Formula & Symmetry & Case & Functional & Result & experimental value \\
\hline
LiDy₄CoO₈ & C2/m & - & r2SCAN+U & enthalpy of formation -3.25 eV/atom & - \\
USi & Pnma & - & r2SCAN & average volume per atom 22.0 Å³ per atom & - \\
K₂Zn₃As₃ & P6̄2m & - & r2SCAN+rVV10 & shear elastic modulus 14 GPa; Young's modulus (Y) 37 GPa & - \\
CaCuSn & Pnma & NM calculation & PBE & mass density 5.47 g/cm³; E_coh 3.33 eV/atom; DOS at the Fermi level 0.47 per eV per atom & - \\
MnV4N5 & Cmcm & - & r2SCAN & average volume per atom 8.6 Å³ per atom & - \\
CsHgAsS₄ & I4̄ & - & HSE06 & calculated band gap Eg 2.93 eV & - \\
Mn3CrO8 & P2/m & - & r2SCAN+U & largest local moment 2.59 μB; μ0M 0.52 T; energetic preference for ferromagnetism over the lowest-lying alternative ordering -17 meV per magnetic atom & - \\
NSe₂Br₃ & P2₁/m & - & HSE06 & calculated band gap Eg 2.04 eV & - \\
NH3BH3 & Cmc21 & - & r2SCAN+D4 & net magnetization 0.00 μB per atom & - \\
KBe2H5 & P6mm & - & HSE06 & enthalpy of formation -0.19 eV/atom & - \\
NBr3Cl2 & R3m & - & r2SCAN+D3 & calculated band gap Eg 1.49 eV & - \\
ArC₆ & Im3̄m & - & PBE & mass density 3.76 g/cm³; E_coh 5.49 eV/atom & - \\
LiVO3 & C2/c & - & r2SCAN & average volume per atom 10.1 Å³ per atom & - \\
cesium magnesium trichloride & P6₃/mmc & start: r²SCAN & GW (G0W0@r2SCAN) & calculated band gap Eg 8.58 eV & band gap 8.5 eV \\
NbB2 & P63/mmc & - & r2SCAN & enthalpy of formation -0.26 eV/atom & NbB2 (hexagonal, P6/mmm): formation enthalpy -246.9 kJ/mol \\
lithium orthogermanate & Cmcm & - & r2SCAN & shear elastic modulus 53.8 GPa; Young's modulus (Y) 135 GPa & - \\